Simulation summary

- As1 Bi1 (Fm-3m, no. 225): r2SCAN+rVV10 spin polarisation of the current, negative for the minority spin 0.00 %, root-mean-square Fermi velocity 5.73 10⁵ m/s, lowest plasma frequency of any direction 1.04 eV, resistivity times mean free path 297.8 10⁻¹⁶ Ω m², resistivity times mean free path, along the best axis 297.8 10⁻¹⁶ Ω m², resistivity times mean free path, along the worst axis 297.8 10⁻¹⁶ Ω m²
- C2 Hf1 Ta1 (Fd-3m, no. 227): r²SCAN shear modulus 221 GPa, Young's modulus 530 GPa; vs experimental value: C2 Hf1 Ta1 (alloy, Fm-3m): Young's modulus = 559.3 GPa
- Fe1 O4 Sb1 (I41md, no. 109): r2SCAN+U largest atomic moment 4.00 μB, magnetisation 0.00 T, lead of parallel spins over the best other order -102 meV per magnetic atom
- galena (PbS) (Fm-3m): r²SCAN density 7.45 g/cm³, energy above competing phases -367 meV/atom, cohesive energy 3.55 eV/atom; vs experimental value: density = 7.58 g/cm³ (galena, specific gravity), cohesive energy = 135.9 kcal/mol (NaCl type)